First-principles data

ordered ZrS1.5Se0.5 (space group P3m1) by rev-vdW-DF2 -> ρ 4.300 g/cm³, avg. NN distance rNN 2.606 Å, unit cell dimension a 3.589 Å, lattice parameter c 12.38 Å, mean distance d_avg of the 6 nearest atoms from the Zr site 2.618 Å
Co1 K1 O2 (space group P4/nmm), -1% (001) biaxial strain by GGA-PBEsol (remark: not the ground state) -> volume per atom 14.0 Å³ per atom [lab value: unstrained Co1 K1 O2 (P4/nmm): volume 14.36 Å³/atom (diffraction)]
Fe1 Mg3 Mn2 Pt6 (space group Cmmm) by HSE (remark: not the ground state; doubtful: the run may have ended in a false, metastable or unconverged electronic or spin state) -> density of electronic states g(E) within roughly 0.4 eV on either side of the Fermi level 0.192 states/eV per atom, DOS spin polarization near EF -10.88 %, maximum local spin moment 4.376 μB, energy of mixing ΔE_mix (reference states: MgFePt2 and MgMnPt2, both in space group P4/mmm) -5.267 meV atom⁻¹
Pb2CdSe2Te (space group P3m1) by HSE (remark: without LO-TO splitting) -> highest phonon wavenumber at q = 0 (without LO–TO splitting) 149 cm-1
AgAuGe2Se2S4 (space group Cm) by GGA-PBEsol -> density of electronic states g(E) within roughly 0.4 eV on either side of the Fermi level 0.432 states/eV per atom
Al4 As1 N2 P1 (space group Cm) by PET-OMat-S (machine-learned potential) -> ΔEf -0.61 eV/atom
Cd1 Mg3 S2 Te2 (space group Pm), +1.5% (001) biaxial strain by r²SCAN -> frequency of the lowest Γ-point optical mode (negative values denote imaginary frequencies) 44.27 cm-1, mean high-frequency relative permittivity 4.901, mean long-wavelength refractive index 2.214
Ga1 Hf2 Ni2 Sb1 (space group I-42d) by HSE -> largest normal-mode wavenumber at the simulation cell's Brillouin-zone center 249.8 cm-1
Al1 Ga1 Nb1 Ti1 (space group Pmmm), (100) biaxial strain, ε∥ = +2%, ε⊥ = 0 by r²SCAN -> frequency of the lowest Γ-point optical mode (negative values denote imaginary frequencies) 159.9 cm-1
Cs1 H1 Se1 (space group P2_1/m) by r²SCAN -> largest normal-mode wavenumber at the simulation cell's Brillouin-zone center 2371 cm-1
Al1 Cu2 Pt1 (space group F-43m) by HSE -> ΔEf -0.55 eV/atom
Br3 Cl3 Rb2 Te1 (space group Cm) by r²SCAN -> ρ 3.571 g/cm³, avg. NN distance rNN 2.822 Å, unit cell dimension a 10.60 Å, b-axis length 10.59 Å, lattice parameter c 7.518 Å, β (conventional cell) 134.7 deg
H6 Na2 Sn1 (space group Fm-3m) by PET-OMat-S (machine-learned potential) -> volume per atom 12.5 Å³ per atom
Ir3 Ni1 Ru2 Sc6 (space group C2/m), +1% [010] uniaxial strain by CHGNet 0.3.0 (machine-learned potential) -> volume per atom 16.6 Å³ per atom
Br5 Cs1 Mg1 Rb2 (space group Immm), (100) biaxial strain, ε∥ = +1.5%, ε⊥ = 0 by r²SCAN -> strain energy 2.098 meV atom⁻¹, mean in-plane normal stress in the tension-positive convention 0.569 GPa
O4 Pb1 Zn2 (space group Cmmm) by TPSS -> volume per atom 12.9 Å³ per atom